Computed values

| crystal | space group | case | functional | remark | result | experiment |
|---|---|---|---|---|---|---|
| tetragonal ordered AlP₀.₇₅As₀.₂₅ | P-4m2 | - | GFN1-xTB (tight binding) | without LO-TO splitting | highest Γ-point phonon frequency 421 cm^-1 | - |
| hexagonal Cu₂AgSn | P-6m2 | - | PBEsol | - | lowest optical phonon frequency at Γ (imaginary shown as negative) 86.82 cm^-1 | - |
| tetragonal InB₃P₄ | I-42m | - | PBEsol | - | bulk modulus B 128 GPa | - |
| tetragonal Pt₂Si | - | - | MACE-MPA-0 (machine-learned potential) | doubtful | average volume per atom 16 Å³ per atom | volume = 15.49 Å³/atom (diffraction) |
| rhombohedral Sb | R-3m | at 1 GPa | PBEsol | without LO-TO splitting | highest Γ-point phonon frequency 134 cm^-1 | Sb (R-3m): highest zone-centre phonon = 150 cm⁻¹ (at room temperature, by Raman spectroscopy, on crystalline antimony of 99.999% purity) |
| cubic W₃Ni | Pm-3m | - | PBEsol | - | density of states N(E) averaged over approximately EF ± 0.2 eV 0.766 states/eV per atom; mean magnitude of the group velocity on the Fermi surface 5.461 10⁵ m/s; G_VRH 91.47 GPa; Young's modulus E in the Hill approximation 248.7 GPa; second-order elastic constant C11 345.1 GPa; second-order elastic constant C12 270.0 GPa | - |
| rutile SnO₂ | - | +1.5% biaxial strain in the (001) plane | mBJ | - | hole conductivity effective mass (directional harmonic mean) 1.776 m₀ | - |
| cubic ordered PbTe₀.₂₅Se₀.₇₅ | Pm-3m | - | r²SCAN | - | formation energy from the elements -0.6 eV atom⁻¹ | - |
| tetragonal Cd₂PbS₃ | I-4m2 | - | PBEsol+D3 | - | average electron effective mass 0.28 m₀ | - |
| cubic NiCu₂Al | F-43m | - | PET-OMat-S (machine-learned potential) | - | bulk modulus B 150 GPa | - |
| trigonal SrGaGeH | P3m1 | - | PBEsol | - | average volume per atom 19 Å³ per atom | - |
| cubic BAs | F-43m | on the lattice of BP | PBE+D3(BJ) | - | calculated bandgap energy 1.0 eV | unstrained BAs (cubic (zinc blende), F-43m): band gap = 1.82 eV (single crystal, 300 K, UV-visible absorption) |
| L12 ScPd₃ | Pm-3m | - | PBEsol | - | density ρ 9.858 g cm⁻³; mean nearest-neighbor separation 2.789 angstrom; unit-cell edge length a 3.944 angstrom; average Sc-site bond length (12 nearest neighbors) 2.789 angstrom | a = 3.982 Å (diffraction) |
| TiAgGa2 | P4/mmm | - | PET-OMAD-S (machine-learned potential) | - | G_VRH 42.28 GPa; Young's modulus E in the Hill approximation 112.0 GPa; second-order elastic constant C11 145.3 GPa; second-order elastic constant C12 84.61 GPa; second-order elastic constant C13 89.73 GPa; second-order elastic constant C33 141.0 GPa | - |
| rock-salt SrSe | Fm-3m | - | MS2 | - | calculated bandgap energy 2.6 eV | band gap = 3.81 eV (NaCl type, single crystal, 2 K, indirect, X conduction band to Γ valence band) |
| antiperovskite Ti₃AlC | - | - | PBEsol | without LO-TO splitting | highest Γ-point phonon frequency 709 cm^-1 | - |
| CsCl-type LiAg | - | +1% biaxial strain in the (110) plane | PBEsol | - | lowest optical phonon frequency at Γ (imaginary shown as negative) 323.7 cm^-1; λe-ph 0.415; mean free path of electrons at room temperature 13.92 nm | - |
| PtCu3 | Pm-3m | - | revPBE | - | calculated bandgap energy 0.0 eV | band gap = 0 eV (ordered L1_2, metallic, no gap) |
| rhombohedral KRuF₆ | R-3m | - | PBEsol | - | highest spin magnetic moment among all atomic sites 2.067 μB | - |
| AlN | - | at 5 GPa | PBE0 | - | calculated Eg^dir 6.504 eV | AlN (adamantine, P63mc) at ambient pressure: band gap = 6.2 eV (300 K) |
| cooperite (PtS) | - | - | PBEsol | - | unit-cell edge length a 3.470 angstrom; cell parameter along the c axis 6.066 angstrom; density ρ 10.32 g cm⁻³; mean nearest-neighbor separation 2.305 angstrom; min. Pt–1NN distance 2.305 angstrom; maximum distance from Pt to its first-shell neighbors 2.305 angstrom | a = 3.47, c = 6.12 Å (cooperite), density = 10.04 g/cm³ (300 K) |
| Al2AsP | R-3m | - | r²SCAN | without LO-TO splitting | highest Γ-point phonon frequency 335 cm^-1 | - |
| tetragonal OsSe₂ | P4₂/mnm | - | LDA | - | density of states N(E) averaged over approximately EF ± 0.2 eV 0.357 states/eV per atom | - |
| KScO2 | R-3m | - | PET-OMat-S (machine-learned potential) | - | isotropic average of the lattice thermal conductivity tensor at room temperature 7.190 W/m·K; phonon thermal conductivity perpendicular to the c-axis at room temperature 8.175 W/m·K; lattice thermal conductivity in the c direction at room temperature 5.220 W/m·K; directionally averaged lattice thermal conductivity at room temperature without isotope scattering 7.235 W/m·K | - |
| cuprite (Cu₂O) | - | at 15 GPa | PBEsol | doubtful | static relative permittivity 14 | Cu2O (Pn-3m) at ambient pressure: static permittivity = 7.6 |
| hcp Sc | P63/mmc | -3% uniaxial strain along [0001] | PBEsol | - | density of states N(E) averaged over approximately EF ± 0.2 eV 1.787 states/eV per atom; mean magnitude of the group velocity on the Fermi surface 2.658 10⁵ m/s; orientationally averaged unscreened plasma frequency 4.153 eV; intraband plasma energy for polarisation parallel to the basal plane 3.390 eV; intraband plasma energy for polarisation parallel to the c axis 5.362 eV; (ρλ)_avg over directions 8.504 10⁻¹⁶ Ω m² | - |
| rock-salt PbSe | Fm-3m | -3% uniaxial strain along [001] | GW (G₀W₀@PBE) | - | calculated Eg^dir 0.465 eV | unstrained PbSe (rocksalt, Fm-3m): smallest direct gap = 0.29 eV (300 K, direct) |
| bcc Ta | - | - | r²SCAN | - | density of states N(E) averaged over approximately EF ± 0.2 eV 1.251 states/eV per atom; mean magnitude of the group velocity on the Fermi surface 6.190 10⁵ m/s; orientationally averaged unscreened plasma frequency 8.847 eV; (ρλ)_avg over directions 4.333 10⁻¹⁶ Ω m² | plasma energy = 6.2 eV |
| trigonal ScInAlN₃ | P3m1 | +2% uniaxial strain along [0001] | GW (G₀W₀@PBEsol) | - | calculated bandgap energy 2.8 eV | - |
| hexagonal ordered Hf₀.₅Zr₀.₅N | P-6m2 | - | LDA | - | formation energy from the elements -2.4 eV atom⁻¹ | - |
| monoclinic TlBiTeSe | C2/m | - | PET-OMAD-S (machine-learned potential) | - | G_VRH 17.18 GPa; Young's modulus E in the Hill approximation 44.54 GPa; highest zone-center phonon frequency of the computed cell 133.5 cm^-1; energy relative to the composition-weighted average of TlBiSe₂ and TlBiTe₂ in their R-3m forms 3.734 meV per atom; Hill-averaged Poisson ratio 0.297; polycrystalline longitudinal sound velocity 2.672 km/s | - |
| anatase HfO₂ | - | - | PBEsol | - | Δn (ne − no) -0.025 | - |